1. trigonal PtTcB (space group P-3m1): GGA-PBEsol V/N 12 Å³/atom
2. rhombohedral lead metagermanate (space group R-3): HSE06 V/N 18 Å³/atom; vs lab value: PbGeO3 (P2/c): volume = 15.95 Å³/atom (diffraction)
3. orthorhombic Cd2MgLi3Sb3 (space group Imm2): optB86b-vdW V/N 25 Å³/atom
4. TmCd3 (space group Cmcm): r²SCAN V/N 23 Å³/atom; vs lab value: volume = 22.60 Å³/atom (diffraction)
5. cubic CdCu2Zr (space group Fm-3m): r²SCAN V/N 16 Å³/atom
6. Cs2HgO (space group R3m): r²SCAN+rVV10 V/N 33 Å³/atom
7. cubic IrKO3 (space group Pm-3m): r²SCAN V/N 12 Å³/atom
8. orthorhombic NbK2O3Cl (space group Aem2): r²SCAN+rVV10 V/N 17 Å³/atom
9. tetragonal Sc2Y2Ge2C (space group I4/mmm): r²SCAN V/N 21 Å³/atom
10. trigonal Ag2YLiP2 (space group P-3m1): r²SCAN+rVV10 V/N 17 Å³/atom
11. cubic AlPdBa (space group P2_13): GGA-PBEsol V/N 27 Å³/atom
12. PtS (space group P42/mmc): r²SCAN+D4 V/N 18 Å³/atom; vs lab value: volume = 18.36 Å³/atom (diffraction)